DFT results

Within HSE06, tetragonal Ni2TaIn (space group P4/mmm, No. 123) (on the lattice of AlTaNi2) is found to have a calculated energy gap of 0.00 eV. orthorhombic ordered Ge0.4Si0.6 (space group Imma, No. 74) (+1% biaxial strain in the (010) plane) was studied in HSE06, where its calculated energy gap equals 0.99 eV. monoclinic AuPTe (space group Cm, No. 8) (-1.2% uniaxial strain along [010]) was studied in HSE06, where its calculated energy gap equals 0.00 eV. Within HSE06, triclinic Mo2Au2O7 (space group P-1, No. 2) (on the lattice of Ag2Mo2O7) (remark: doubtful: a control may not isolate what it is meant to, or may not be quite as described) is found to have a calculated energy gap of 2.29 eV. orthorhombic AlIn3SbP2As (space group Ima2, No. 46) (+1% biaxial strain in the (001) plane) was studied in GGA-PBEsol (remark: doubtful: the gap is so narrow that the bands may be crossed or inverted), where its calculated energy gap equals 0.09 eV. Within r²SCAN, orthorhombic SnSc4Se3 (space group Cmmm, No. 65) (-1.5% biaxial strain in the (010) plane) is found to have a calculated energy gap of 0.00 eV. rhombohedral NbBi2LiO6 (space group R3, No. 146) (R3 order with 50% unlike pairs) was studied in HSE06, where its calculated energy gap equals 3.65 eV. Within r2SCAN+rVV10+SOC, trigonal Rh8HfCd3 (space group P3m1, No. 156) is found to have a calculated energy gap of 0.00 eV. tetragonal GaHgAg6 (space group P4/mmm, No. 123) was studied in HISS, where its calculated energy gap equals 0.00 eV. Within AM05, SrCu4Sn2 (space group I4/mcm) (+1.2% biaxial strain in the (001) plane) is found to have a calculated energy gap of 0.00 eV. hexagonal IrTiGe (space group P-6m2, No. 187) was studied in TM, where its calculated energy gap equals 0.00 eV. Experimentally, IrTiGe (Pnma) has a band gap of 0 eV (a metal, no gap). cubic IrV7 (space group Im-3m, No. 229) was studied in r2SCAN+SOC, where its calculated energy gap equals 0.00 eV. rhombohedral ZnH12TeO9 (space group R3, No. 146) was studied in DD-RSH-CAM, where its calculated energy gap equals 7.46 eV. La6GeTe3S2 (space group C2/m) (-1.2% uniaxial strain along [010]) was studied in HSE12s+SOC, where its calculated energy gap equals 0.00 eV. NbMoAuAl5 (space group Pmm2) was studied in WC, where its calculated energy gap equals 0.00 eV. ScNbZr2Ti4As4 (space group Amm2) was studied in HSEsol, where its calculated energy gap equals 0.00 eV.